Calculated properties

Task: estimate the HSE result for Sb substituting for W in NiWO4 (space group P2/c) (12.5% Sb) (remark: not the ground state).
Answer: calculated widest band gap in the vicinity of the Fermi level 2.719 eV, calculated ε(lowest unoccupied) − ε(highest occupied) 0.000 eV, net μ_spin per cell 15 μB and largest on-site spin moment 1.726 μB
Measurements on undoped NiWO4 (monoclinic wolframite, P2/c) find a band gap of 3.0 eV (powder, 300 K, optical absorption).

Q: What does HISS give for the (110) surface of V5Al4 (space group I4/mmm) (18.4 Å film)?
A: The N(E) within ~0.2 eV of E_F is 0.449 states/eV per atom.

Q: What does HSE give for a neutral In vacancy (next to 6 Ag and 6 In) in trigonal Au3Ag7In2 (space group P3m1) (48-atom cell)?
A: The N(E) within ~0.4 eV of E_F is 0.257 states/eV per atom.

Q: What does r2SCAN+SOC give for the (110) tetragonal Zr5Rh4Cu surface (space group P4/mmm) (4.6 Å film) (remark: doubtful: it includes the strain energy of another functional's geometry)?
A: The surface formation energy is 1.5 J m-2.

Task: estimate the PET-OMat-S (machine-learned potential) result for a Zn substitutional on Ag in rhombohedral RbK2Ag3Sb2 (space group R-3m) (1 in 12).
Answer: substitution energy 0.3 eV

Task: estimate the MACE-MPA-0 (machine-learned potential) result for the (0001) rhombohedral V2WMo2 surface (space group R-3m) (13.3 Å film).
Answer: surface formation energy 3.4 J m-2

Q: What does GGA-PBEsol give for orthorhombic BaSnRhGe2 (space group Fmm2)?
A: The N(E) within ~0.4 eV of E_F is 0.414 states/eV per atom, the modulus of rigidity (Hill average) is 40.19 GPa, the E_Hill is 103.9 GPa, the VRH Poisson's ratio is 0.292, the polycrystalline longitudinal sound velocity is 4.276 km/s and the transverse wave speed c_T in a polycrystalline solid is 2.317 km/s.

Q: What does r2SCAN+rVV10 give for a Bi substitutional on Si (4-fold site) in tetragonal Sr2Pd4ZnSi3 (space group P-4m2) (1 in 12)?
A: The N(E) within ~0.4 eV of E_F is 0.463 states/eV per atom.